SevenNet-0 (machine-learned potential) predicts that the Th-Cd-Cu compound Th8CdCu3 (No. 89) has a volume of 26.7 Å³ per atom.
GGA-PBEsol gives Al2InGaP4 (aluminum indium gallium phosphide) (No. 6) a volume of 21.5 Å³ per atom.
PBE+D3(BJ) gives AlIn2Ga9Se12 (aluminum indium gallium selenide) (No. 157) a volume of 25.5 Å³ per atom.
vdW-DF-C09 gives In2AlGaTe4 (indium aluminum gallium telluride) (No. 156) a volume of 32.9 Å³ per atom.
PBE+D3(BJ) predicts that Bi5SbTe9 (Cm) has a volume of 33.2 Å³ per atom.
As measured, Fe2O3 (R-3c) has a volume of 10.09 Å³/atom (diffraction). GGA-PBE gives Fe2O3 (R-3c) a volume of 8.9 Å³ per atom.
MACE-MPA-0 (machine-learned potential) predicts that Sc2InGaN4 (scandium indium gallium nitride) (No. 25) has a volume of 11.4 Å³ per atom.
PET-OMAD-S (machine-learned potential) predicts that BiSbSTe2 (Cm) has a volume of 29.7 Å³ per atom.
When Mo2N (I41/amd) is measured, the volume is 11.76 Å³/atom (diffraction). GGA-PBE gives Mo2N (molybdenum nitride) (No. 166) a volume of 12.1 Å³ per atom.
PET-OMat-S (machine-learned potential) predicts that MgCd4Se5 (magnesium cadmium selenide) (No. 160) has a volume of 29.3 Å³ per atom.
PET-OMat-S (machine-learned potential) predicts that HfZrNbN3 (hafnium zirconium niobium nitride) (No. 44) has a volume of 11.6 Å³ per atom.
GGA-PBEsol predicts that ScInN2 (R-3m) has a volume of 11.9 Å³ per atom.
PET-OMAD-S (machine-learned potential) gives InGa3N3As (No. 8) a volume of 16.2 Å³ per atom.
As measured, SnF2 (P212121) has a volume of 18.11 Å³/atom (diffraction). GGA-PBEsol predicts that gamma-SnF2 (P41212) has a volume of 17.4 Å³ per atom.
MACE-MPA-0 (machine-learned potential) gives AuCuBi (P4/nmm) (remark: doubtful: it relaxed to a cell whose proportions differ from the given one's by over 8%) a volume of 20.4 Å³ per atom.
Measurements on CoPt (P4/mmm) find a volume of 13.34 Å³/atom (diffraction). GGA-PBEsol predicts that L10 CoPt has a volume of 13.0 Å³ per atom.